{"compound": "delta′-NbN", "method": "LDA (VWN)", "remark": "doubtful", "mean Fermi velocity [10⁵ m/s]": 4.463}
{"compound": "TaNb2VO10", "space_group": "Pm", "system": "at 12 GPa", "method": "HSE06", "computed band gap [eV]": 3.1}
{"compound": "NaMgBi", "space_group": "P4/nmm", "method": "PBEsol+D3(BJ)-ATM", "bulk modulus [GPa]": 29}
{"compound": "B3Sb2As", "space_group": "Imm2", "system": "+1.5% equibiaxial strain in (001)", "method": "PBEsol", "hole mass (harmonic mean over directions) [m_e]": 0.218, "energy relative to the unstrained cell [meV/atom]": 5.275, "mean in-plane stress, positive in tension [GPa]": 3.388}
{"compound": "InGaN2", "space_group": "Pmc21", "system": "uniaxially strained by -1.5% along [010]", "method": "PBEsol", "energy relative to the unstrained cell [meV/atom]": 2.021, "uniaxial stress, positive in tension [GPa]": -3.136}
{"compound": "Al3P2As", "space_group": "P3m1", "method": "LDA", "hole mass (harmonic mean over directions) [m_e]": 0.309, "shear modulus (Hill average) [GPa]": 47.02, "Young's modulus (Hill average) [GPa]": 118.8, "elastic constant C11 [GPa]": 155.4, "elastic constant C12 [GPa]": 52.58}
{"compound": "HfSnSeSTe2", "system": "atomically thin sheet", "method": "PBEsol", "remark": "doubtful", "work function [eV]": 5.5}
{"compound": "Sb2Se2Te", "system": "atomically thin sheet, strained -1.5% along both in-plane axes", "method": "PBE", "lowest optical phonon at the zone centre (negative if imaginary) [cm⁻¹]": 52.06}
{"compound": "TiPtSi", "space_group": "F222", "method": "PBE", "density [g/cm³]": 9.799, "mean distance to the nearest neighbour [Å]": 2.614, "lattice constant a [Å]": 4.885, "lattice constant b [Å]": 8.521, "lattice constant c [Å]": 8.827, "mean distance from the Pt site to its 10 nearest neighbours [Å]": 2.753}
{"compound": "TaWS4", "space_group": "P-6m2", "method": "revPBE", "density of states within about 0.2 eV of the Fermi level [states/eV per atom]": 0.386}
{"compound": "InS", "space_group": "I4/mcm", "method": "PBEsol", "volume [Å³/atom]": 24, "experiment": "InS (Pnnm): volume = 23.29 Å³/atom (diffraction)"}
{"compound": "calcite-type VBO3", "space_group": "R-3c", "system": "no spin", "method": "optB86b-vdW", "remark": "doubtful: it includes the strain energy of another functional's geometry", "energy relative to the ferromagnetic start [meV per V atom]": 719.5}
{"compound": "C14 TiMn2", "system": "uniaxially strained by +3% along [1-100]", "method": "PBEsol", "lattice constant a [Å]": 4.762, "lattice constant c [Å]": 7.663, "density [g/cm³]": 7.126, "mean distance to the nearest neighbour [Å]": 2.422, "shortest distance from Ti to its first shell of neighbours [Å]": 2.712, "longest distance from Ti to its first shell of neighbours [Å]": 2.917, "experiment": "unstrained TiMn2 (C14, P63/mmc): a = 4.832, c = 7.93 Å"}
{"compound": "alpha-cristobalite SiO2", "space_group": "P41212", "system": "uniaxially strained by -1.2% along [100]", "method": "BKS (force field)", "energy relative to the unstrained cell [meV/atom]": 0.400, "uniaxial stress, positive in tension [GPa]": -0.865}
{"compound": "GeBrI", "system": "atomically thin sheet, strained +0.5% along both in-plane axes", "method": "PBE", "remark": "doubtful", "electron affinity [eV]": 4.0}
{"compound": "WMoSi4", "space_group": "Cmme", "system": "-1% biaxial strain in the (010) plane", "method": "PBEsol", "lattice constant a [Å]": 4.482, "lattice constant b [Å]": 7.859, "lattice constant c [Å]": 8.962, "density [g/cm³]": 8.252, "mean distance to the nearest neighbour [Å]": 2.586, "shortest distance from W to its first shell of neighbours [Å]": 2.592}
{"compound": "VSnSe4", "space_group": "P-3m1", "system": "in the VSnS4 lattice", "method": "LDA", "density of states within about 0.2 eV of the Fermi level [states/eV per atom]": 0.477, "spin polarisation near the Fermi level [%]": 1.79, "largest spin moment on one atom [μB]": 0.520}
{"compound": "orthorhombic-I HfO2", "method": "r2SCAN", "remark": "doubtful: it includes the strain energy of another functional's geometry", "energy of formation [eV/atom]": -3.9, "experiment": "HfO2 (phase not stated): formation enthalpy = -1118 kJ/mol"}
{"compound": "Cs2Se", "space_group": "P63/mmc", "method": "LDA", "mean electron mass [m_e]": 0.25}
{"compound": "SnSi3", "space_group": "P2/m", "method": "PBEsol", "volume [Å³/atom]": 23}
{"compound": "InScN2", "space_group": "P3m1", "system": "in the InAlN2 lattice", "method": "PBEsol", "static permittivity": 11}
{"compound": "Cr2OSI2", "space_group": "Pmm2", "method": "SCAN", "remark": "doubtful: it includes the strain energy of another functional's geometry", "energy of formation [eV/atom]": -1.2}
{"compound": "HfVB2", "space_group": "Pmn21", "system": "strained +1.5% in shear between [001] and [010]", "method": "PBEsol", "mean distance to the nearest neighbour [Å]": 2.069, "shortest distance from V to its first shell of neighbours [Å]": 2.232, "longest distance from V to its first shell of neighbours [Å]": 2.311}
{"compound": "CoNi3W8", "space_group": "Pm-3m", "method": "SevenNet-l3i5 (machine-learned potential)", "energy of formation [eV/atom]": 0.7}